Task: estimate the DFT (PBEsol) result for IrNiGeSi [#25].
Answer: E_form -0.42 eV per atom

Task: estimate the r2SCAN meta-GGA result for Al4PAs2Sb [#65].
Answer: E_form -0.20 eV per atom

Q: What does DFT-LDA give for a 2D sheet of Bi3SbSeTe5 [#8] (number of layers: 1) (remark: doubtful: it includes the strain energy of another functional's geometry)?
A: The E_form is -0.13 eV per atom.

Q: What does SevenNet-0 (machine-learned potential) give for CsCl-type RuSi?
A: The E_form is -0.61 eV per atom.
As measured, RuSi (phase not stated) has a formation enthalpy of -84.5 kJ/mol (298 K).

Task: estimate the PET-MAD-S 1.6 (machine-learned potential) result for Li3In2 [#166].
Answer: E_form -0.38 eV per atom
Experiment gives it a formation enthalpy of -130.5 kJ/mol (298 K, solution calorimetry in liquid tin).

Q: What does LAK give for BiTaN2S [#187] (remark: doubtful: it includes the strain energy of another functional's geometry)?
A: The E_form is -0.39 eV per atom.

Q: What does r2SCAN meta-GGA give for Co4HfZrSi4 [#65] (remark: doubtful: it includes the strain energy of another functional's geometry)?
A: The E_form is -0.74 eV per atom.

Q: What does DFT-LDA give for AuCu3-type YSn3 [#221]?
A: The E_form is -0.47 eV per atom.
In the lab, it shows a formation enthalpy of -209.2 kJ/mol, or -0.5421 eV/atom (calorimetry).

Q: What does r2SCAN meta-GGA give for Sc2Ge2Se5 [#164] (remark: doubtful: it includes the strain energy of another functional's geometry)?
A: The E_form is -1.10 eV per atom.

Q: What does DFT (PBEsol) give for SnGeSi4O12 [#5]?
A: The E_form is -2.39 eV per atom.

Task: estimate the PET-OMAD-S+D3(BJ) (machine-learned potential) result for HfS2 [#186].
Answer: E_form -1.71 eV per atom

Task: estimate the DFT-LDA result for Cd2AsCl [#156] (remark: doubtful: it includes the strain energy of another functional's geometry).
Answer: E_form -0.31 eV per atom